When L21 Co2VSi is calculated with LDA, the V/N is 10.7 Å³ per atom.

We ran PET-OMat-S (machine-learned potential) on MgCdZn2Te4 (space group #8) (+0.75% biaxial strain in the (001) plane) and found that its V/N is 32.6 Å³ per atom.

We ran GFN1-xTB (tight binding) on VTiCN (space group #160) (-2% uniaxial strain along [1-100]) and found that its V/N is 8.7 Å³ per atom.

As measured, unstrained BaSe (Fm-3m) has a volume of 35.94 Å³/atom (diffraction). We ran rev-vdW-DF2 on B1 barium selenide (+1.6% biaxial strain in the (001) plane) and found that its V/N is 37.4 Å³ per atom.

When Sn2WSiO8 (space group #160) is calculated with PET-OMat-S (machine-learned potential), the V/N is 27.3 Å³ per atom.

Measurements on LaInO3 (Pnma) find a volume of 13.97 Å³/atom (295 K, diffraction). We ran rSCAN on lanthanum indate (LaInO3) (space group #156) and found that its V/N is 14.5 Å³ per atom.

When Cs2PbZnBr6 (space group #123) (at 1.5 GPa) is calculated with PET-OMat-S (machine-learned potential), the V/N is 35.3 Å³ per atom.

In experiments on unstrained Cu3AsS4 (Pmn21), the volume is 18.27 Å³/atom (diffraction). We ran PBEsol on orthorhombic Cu3AsS4 (-1.5% biaxial strain in the (001) plane) and found that its V/N is 17.4 Å³ per atom.

When ordered RuGe0.125Si0.875 (space group #146) is calculated with SevenNet-l3i5 (machine-learned potential), the V/N is 13.5 Å³ per atom.

We ran PBE+D3(BJ) on Sn3S5Se (space group #156) and found that its V/N is 23.0 Å³ per atom.

We ran r²SCAN on Nb3Ag (space group #221) and found that its V/N is 17.8 Å³ per atom.

When Nb6PtAu (space group #200) (-1.6% biaxial strain in the (001) plane) is calculated with PBE, the V/N is 17.2 Å³ per atom.